InBNP (R3m, rhombohedral) by PET-OMat-S (machine-learned potential) => lowest optical phonon at the zone centre (negative if imaginary) 137.6 cm⁻¹
Cs2PdC2 (P-3m1), B substituting for C, 1 in 12 by DFT (r2SCAN) (remark: doubtful) => net spin moment of the cell 1 μB, largest spin moment on one atom 0.223 μB
Ag (Fm-3m), (110) surface, 11.7 Å film by DFT (PBE) => surface energy 0.88 J/m2; vs experiment: Ag (Fm-3m): mean surface energy 1.13 J/m² (solid-vapor)
WMoSe2Te2 (P-6m2, hexagonal), As_Se, 1 of 8 replaced by SevenNet-0 (machine-learned potential) (remark: doubtful: it includes the strain energy of another functional's geometry) => substitution energy 0.85 eV
Ta5NbC3N3 (010) surface (Amm2, orthorhombic), 13.6-Å-thick slab by DFT (LDA) (remark: doubtful: it includes the strain energy of another functional's geometry) => surface energy 3.68 J/m2
gamma-indium sulphide (P-3m1, trigonal), nanosheet, number of layers: 3 by vdW-DF-cx => electron affinity 6.12 eV
Cs4HfZrI7Br5 (P1, triclinic) by DFT (r2SCAN) (remark: doubtful: it includes the strain energy of another functional's geometry) => energy of mixing from Cs4HfZrI12 and Cs4HfZrBr12 in the R-3m structure 5.869 meV/atom
Pt-Ni-Al compound PtNi3Al4 (Cmmm, orthorhombic), (100) facet, 11.6-Å-thick slab by DFT (PBEsol) => mean distance to the nearest neighbour 2.468 Å, distance between the film's outermost nuclei 11.39 Å, shortest distance between two atoms 2.422 Å
corundum-type In2O3 (R-3c) by DFT (PBEsol) => theoretical smallest direct gap 1.142 eV; vs experiment: In2O3 (Ia-3): band gap 2.6 eV
wurtzite BeO (P63mc), (10-10) surface, 9.3 Å film by revTPSS => electron affinity 1.18 eV; vs experiment: BeO (P63mc): electron affinity 1.5 eV
α-germanium monoselenide (Pnma, orthorhombic), nanosheet, number of layers: 2 by revPBE => ionization energy 4.42 eV; vs experiment: GeSe (orthorhombic layered, Pnma): ionisation energy 5.48 eV (XPS)
Sb4S3Te3 (Cm, monoclinic) by r²SCAN+D3(BJ)-ATM (remark: doubtful: it includes the strain energy of another functional's geometry) => formation energy -0.18 eV/atom
titanium chromium boride TiCrB (P-62m, hexagonal) by DFT (PBE) => lattice constant a 6.061 Å, lattice constant c 3.124 Å
orthorhombic palladium disulfide, nanosheet, number of layers: 2 by rVV10 => theoretical band gap 0.71 eV; vs experiment: bulk PdS2 (Pbca): band gap 0.7 eV
MnZnS2 (Cm), neutral Zn-on-Mn antisite, 32-atom cell by DFT (r2SCAN) => net spin moment of the cell 5 μB, largest spin moment on one atom 4.126 μB
magnesium zinc selenide MgZnSe2 (P3m1, trigonal), neutral V_Mg, 36-atom supercell by hybrid DFT (HSE06) => theoretical widest gap near the Fermi level 2.225 eV, theoretical gap between filled and empty levels 0.197 eV, net spin moment of the cell 2 μB, largest spin moment on one atom 0.299 μB
gallium aluminum nitride Ga2AlN3 (P3m1, trigonal), (11-20) facet, 4.8-Å-thick slab by hybrid DFT (HSE06) => electron affinity 3.76 eV
HgInGaTe4 (I-4), Si substituting for In, 1 in 5 by r²SCAN+rVV10 => theoretical widest gap near the Fermi level 0.933 eV, theoretical gap between filled and empty levels 0.000 eV
MgHgS2 (P4/mmm) by DFT (PBEsol) => density of states within about 0.2 eV of the Fermi level 0.228 states/eV per atom, mean Fermi velocity 5.450 10⁵ m/s
molybdenum phosphide, thin film exposing the (10-10) face, thickness ~8 Å, As replacing the outermost P atoms by DFT (PBE) => density of states within about 0.2 eV of the Fermi level 0.590 states/eV per atom
Sn-Cu compound SnCu, thin film exposing the (10-10) face, thickness ~11 Å, Al replacing the outermost Sn atoms by DFT (LDA) => work function 4.40 eV
1T-hafnium disulphide, nanosheet, 1-layer-thick film by optB88-vdW => electron affinity 5.32 eV
3R-Nb2CS2 by optB88-vdW (remark: doubtful: it includes the strain energy of another functional's geometry) => formation energy -1.10 eV/atom
In4PSb3 (Pmm2, orthorhombic), neutral V_In (next to 4 Sb), relative to the pure elements, supercell of 32 atoms by PET-OMat-S (machine-learned potential) => formation energy 2.08 eV